Computed values

formula & symmetry & case & method & result & measured \\
\hline
ordered W0.5Mo0.5Co3 & P4/mmm, #123 & - & r²SCAN & density of states within about 0.2 eV of the Fermi level 0.402 states/eV per atom; spin polarisation near the Fermi level -13.98 %; largest spin moment on one atom 0.477 μB & - \\
rhombohedral lanthanum gallium oxide & R-3c, #167 & (0001) biaxial strain, ε = -1.5% & PET-OMAD-S (machine-learned potential) & volume 11.7 Å³/atom & unstrained LaGaO3 (R-3c): volume 11.91 Å³/atom (diffraction) \\
ordered Ba0.5Ca0.5ZrO3 & Pmm2, #25 & - & GGA-PBEsol & volume 14.4 Å³/atom & - \\
zinc-blende InSb & F-43m & - & PET-OMat-S+D3(BJ) (machine-learned potential) & volume 35.2 Å³/atom & volume 34.12 Å³/atom (diffraction) \\